WZ AlAs
functional: HSE
calculated E<sub>gap</sub>: 2.41 eV
measured: AlAs (zincblende, F-43m): band gap = 2.13 eV (300 K, indirect)

cubic AgBr (silver bromide) in F-43m, cubic
functional: HSE06+D3(BJ)
calculated E<sub>gap</sub>: 2.43 eV
measured: AgBr (rock-salt, Fm-3m): band gap = 2.7 eV

tetragonal TiNbO<sub>4</sub> (titanium niobium oxide) in I-4m2, tetragonal, (100) surface, 7.9 Å slab
functional: HSE03
calculated E<sub>gap</sub>: 0.00 eV

CdCl2 in R-3m, sheet, 5 layers
functional: PBE0@PBE
calculated E<sub>gap</sub>: 5.62 eV
measured: bulk CdCl2 (R-3m): band gap = 6.4 eV (single crystal, near-normal-incidence reflectance)

Li4PCl in R-3m, (11-20) surface, 6.3 Å film
functional: PBE0@PBE
calculated E<sub>gap</sub>: 2.64 eV

rhombohedral BiGaO<sub>3</sub> (bismuth gallium oxide) in R3c, rhombohedral
functional: PBE0@PBE
calculated E<sub>gap</sub>: 4.94 eV

NaCl (sodium chloride), (001)-oriented slab, about 14 Å thick, with lithium in place of the outermost sodium
functional: GGA-PBE
calculated E<sub>gap</sub>: 5.00 eV

tetragonal ordered Hf<sub>0.5</sub>Ti<sub>0.5</sub>O<sub>2</sub>(100) in I-4m2, tetragonal, 5.8 Å slab
functional: HSE
calculated E<sub>gap</sub>: 4.23 eV
measured: Hf0.5Ti0.5O2 (orthorhombic, Pbcn): optical gap = 3.42 eV (film, annealed, indirect allowed transition, XPS Hf:Ti 0.38:0.62, optical absorption)

monoclinic ordered Sn<sub>0.5</sub>Si<sub>0.5</sub>O<sub>2</sub> in C2, monoclinic
functional: GGA-PBE
calculated E<sub>gap</sub>: 2.68 eV

ilmenite-type LiNbO3 in R-3, (10-11) surface, 17.3 Å film
functional: GGA-PBE
calculated E<sub>gap</sub>: 3.72 eV
measured: bulk LiNbO3 (R3c): band gap = 3.88 eV (UV absorption edge)

monoclinic ordered SnS<sub>0.5</sub>Se<sub>1.5</sub> in Cm, monoclinic, two-dimensional crystal, 3-layer-thick film
functional: PBE+D3(BJ)
calculated E<sub>gap</sub>: 0.72 eV

orthorhombic CuInSe<sub>2</sub> (copper indium selenide) in Pmn2<sub>1</sub>, orthorhombic
functional: HSE
calculated E<sub>gap</sub>: 0.00 eV
measured: CuInSe2 (chalcopyrite, I-42d): band gap = 1.02 eV

monoclinic Nb<sub>2</sub>CN in C2/m, monoclinic
functional: r²SCAN
calculated E<sub>gap</sub>: 0.00 eV

orthorhombic CdCuGeO<sub>4</sub> in Pmc2<sub>1</sub>, orthorhombic
functional: LDA
calculated E<sub>gap</sub>: 0.00 eV

monoclinic ZnPS<sub>3</sub> in C2/m, monoclinic, two-dimensional crystal, 2-layer-thick film
functional: HSE06@PBE
calculated E<sub>gap</sub>: 3.26 eV
measured: bulk ZnPS3 (C2/m): band gap = 3.5 eV

lonsdaleite (C) in P6<sub>3</sub>/mmc, hexagonal
functional: GGA-PBE
calculated E<sub>gap</sub>: 3.29 eV
measured: C (diamond, Fd-3m): band gap = 5.33 eV

GaAl2P2As in P3m1, (11-20) surface, 7.8 Å film
functional: HSE06@PBE
calculated E<sub>gap</sub>: 1.88 eV

1T-SnSe<sub>2</sub>, two-dimensional crystal, 3-layer-thick film
functional: LDA
calculated E<sub>gap</sub>: 0.52 eV
measured: bulk SnSe2 (P-3m1): band gap = 1.02 eV

monoclinic ordered In<sub>0.5</sub>Al<sub>0.25</sub>Ga<sub>0.25</sub>P<sub>0.5</sub>As<sub>0.5</sub> in Pm, monoclinic
functional: PBE0@PBE
calculated E<sub>gap</sub>: 1.75 eV

orthorhombic BeZn<sub>2</sub>S<sub>2</sub>Se(010) in Imm2, orthorhombic, 11.1 Å slab
functional: GGA-PBEsol
calculated E<sub>gap</sub>: 2.59 eV

zinc-blende GaSb
functional: PBEsol+D3(BJ)
remark: doubtful: the gap is so narrow that the bands may be crossed or inverted
calculated E<sub>gap</sub>: 0.02 eV
measured: band gap = 0.68 eV (zinc-blende, direct)

monoclinic LiBiCl<sub>4</sub> (lithium bismuth chloride) in C2/m, monoclinic, two-dimensional crystal, thickness 1 layer
functional: r2SCAN+rVV10
calculated E<sub>gap</sub>: 3.30 eV

monoclinic BiSbTe<sub>3</sub> in Cm, monoclinic
functional: PBEsol+D3
remark: doubtful: the gap is so narrow that the bands may be crossed or inverted
calculated E<sub>gap</sub>: 0.09 eV

FeB-type HfSi(001) in Pnma, orthorhombic, 13.0 Å slab
functional: r²SCAN
calculated E<sub>gap</sub>: 0.00 eV